Simulation summary

r2SCAN run on spinel cadmium indium oxide [Fd-3m, No. 227], neutral interstitial H atom, 28-atom cell finished: theoretical largest energy gap near the Fermi level = 1.209 eV, theoretical ε(lowest unoccupied) − ε(highest occupied) = 0.000 eV
PBE run on Co, (0001) film, about 8 Å thick, with Cu for the outermost Co finished: DOS near EF (about ±0.2 eV) = 0.531 states/eV per atom, electron spin polarization in an energy window around EF = -33.11 %, maximum site-projected spin moment = 1.613 μB
PBE0@PBE run on α-cristobalite germanium oxide [P41212, No. 92], (0 0 1) surface, 7.2 Å film finished: theoretical band-gap energy = 4.83 eV [measured: bulk GeO2 (rutile, P42/mnm): band gap = 4.68 eV (10 K, optical absorption)]
rev-vdW-DF2 run on BiSb3Se2Te4 [Pm, No. 6], freestanding sheet, 2 layers (remark: doubtful) finished: electron affinity = 3.34 eV